Simulation summary

When hexagonal Na6SbBi (P-6m2) (+1% uniaxial strain along [0001]) is calculated with GGA-PBEsol (remark: without LO-TO splitting), the ω_max(Γ) is 189 cm-1.

We ran SevenNet-0 (machine-learned potential) on monoclinic TiSiN2O (Cc) (+0.5% uniaxial strain along [001]) (remark: without LO-TO splitting) and found that its ω_max(Γ) is 901 cm-1.

We ran PET-OMAD-S (machine-learned potential) on monoclinic Sn2Ge3SiN8 (Cm) (+0.5% biaxial strain in the (001) plane) (remark: without LO-TO splitting) and found that its ω_max(Γ) is 853 cm-1.

We ran GGA-PBEsol on tetragonal Sr2H2ClBr (P4mm) (+6.75% shear strain between [110] and [001]) (remark: without LO-TO splitting) and found that its ω_max(Γ) is 952 cm-1.

We ran PET-OMAD-S (machine-learned potential) on hexagonal Co3ZrB2 (P6/mmm) (+1% uniaxial strain along [11-20]) (remark: without LO-TO splitting) and found that its ω_max(Γ) is 656 cm-1.

In experiments on InN (F-43m), the highest zone-centre phonon is 457 cm⁻¹ (film, Raman scattering). When B1 indium nitride (-1.6% uniaxial strain along [001]) is calculated with GGA-PBE (remark: without LO-TO splitting), the ω_max(Γ) is 311 cm-1.

We ran LDA on rock-salt calcium telluride (Fm-3m) (remark: without LO-TO splitting) and found that its ω_max(Γ) is 171 cm-1.

As measured, BiVO4 (C2/c) has a highest zone-centre phonon of 820 cm⁻¹ (powder, symmetric V-O stretching, Raman-active modes only, Raman spectroscopy). We ran GGA-PBEsol on BiVO4 (Cmmm) (remark: without LO-TO splitting) and found that its ω_max(Γ) is 694 cm-1.

We ran GGA-PBE on SnGeO4 (Cmmm) (remark: without LO-TO splitting) and found that its ω_max(Γ) is 744 cm-1.

In the lab, BN (F-43m) shows a highest zone-centre phonon of 1056 cm⁻¹ (zinc blende (cubic), Raman scattering). When c-boron nitride is calculated with GGA-PBE (remark: without LO-TO splitting), the ω_max(Γ) is 1026 cm-1.

When WC-type tantalum nitride is calculated with GGA-PBEsol (remark: without LO-TO splitting), the ω_max(Γ) is 554 cm-1.

We ran GGA-PBE on rhombohedral Al2YLaO6 (R32) (remark: without LO-TO splitting) and found that its ω_max(Γ) is 727 cm-1.

We ran PET-OMat-S (machine-learned potential) on orthorhombic TiMnSrSe4 (Imma) (remark: without LO-TO splitting) and found that its ω_max(Γ) is 233 cm-1.

When GeSiO4 (Cmmm) is calculated with GGA-PBE (remark: without LO-TO splitting), the ω_max(Γ) is 846 cm-1.

When rhombohedral Sc4YN5 (R-3m) is calculated with PET-OMAD-S (machine-learned potential) (remark: without LO-TO splitting), the ω_max(Γ) is 644 cm-1.

When rhombohedral Ga6PAs4Sb (R3) is calculated with PET-OMAD-S (machine-learned potential) (remark: without LO-TO splitting), the ω_max(Γ) is 339 cm-1.